First-principles data

Compound  Space group  System  Method  Mean atomic volume [Å³/atom]  observed
Nb₂VRe  P2/m, no. 10  +2% uniaxial strain along [010]  PET-OMat-S (machine-learned potential)  16  -
cubic double perovskite Sr2MnMoO6  Fm-3m  -  DFT-r2SCAN  12  Sr2MnMoO6 (P21/c): volume = 12.81 Å³/atom (diffraction)
Cu2AuAl  Fm-3m  -  DFT-r2SCAN  14  -
6H-SiC  P63mc  +1% biaxial strain in the (0001) plane  MACE-MPA-0 (machine-learned potential)  11  unstrained SiC (6-layer polytype, P63mc): volume = 10.36 Å³/atom (diffraction)